CdSeSnTe (C2) by PET-OMAD-S (machine-learned potential) (remark: without LO-TO splitting) => highest-frequency Γ mode without LO–TO splitting 134 cm^-1
AsHLi4 (I41/a) by PBEsol (remark: without LO-TO splitting) => highest-frequency Γ mode without LO–TO splitting 937 cm^-1
2H-AsGa, uniaxial strain ε = +1.2% along [0001] by Tersoff (force field) (remark: without LO-TO splitting) => highest-frequency Γ mode without LO–TO splitting 347 cm^-1; vs lab value: AsGa (P63mc): highest zone-centre phonon = 267 cm⁻¹ (nanostructure, Raman scattering at room temperature)
iridium molybdenum oxide IrMoO5 (Amm2) by SevenNet-0 (machine-learned potential) (remark: without LO-TO splitting) => highest-frequency Γ mode without LO–TO splitting 750 cm^-1
Bi2S3 (R-3m), -0.75% biaxial strain in the (0001) plane by optB88-vdW (remark: without LO-TO splitting) => highest-frequency Γ mode without LO–TO splitting 257 cm^-1
indium gallium arsenide InGa2As3 (I-4m2) by GFN1-xTB (tight binding) (remark: without LO-TO splitting) => highest-frequency Γ mode without LO–TO splitting 236 cm^-1
GeSiSn3 (R3m) by GFN1-xTB (tight binding) (remark: without LO-TO splitting) => highest-frequency Γ mode without LO–TO splitting 375 cm^-1
cadmium zinc sulfide CdZnS2 (P3m1) by r²SCAN (remark: without LO-TO splitting) => highest-frequency Γ mode without LO–TO splitting 340 cm^-1
PtCuAl2 intermetallic (P4mm) by PET-OMat-S (machine-learned potential) (remark: without LO-TO splitting) => highest-frequency Γ mode without LO–TO splitting 311 cm^-1
O4SiZr (I-4m2), (001) biaxial strain, ε_∥ = -3.6%, ε_⊥ = 0 by PBE (remark: without LO-TO splitting) => highest-frequency Γ mode without LO–TO splitting 855 cm^-1; vs lab value: unstrained O4SiZr (zircon, tetragonal, I41/amd): highest zone-centre phonon = 1008 cm⁻¹ (Raman spectroscopy)
Pb5SSe2Te2 (Imm2) by PET-MAD-S 1.6 (machine-learned potential) (remark: without LO-TO splitting) => highest-frequency Γ mode without LO–TO splitting 178 cm^-1
SnGeO4 (Cmmm), +2.25% shear strain between [010] and [001] by rigid-ion Morse (force field) (remark: without LO-TO splitting) => highest-frequency Γ mode without LO–TO splitting 918 cm^-1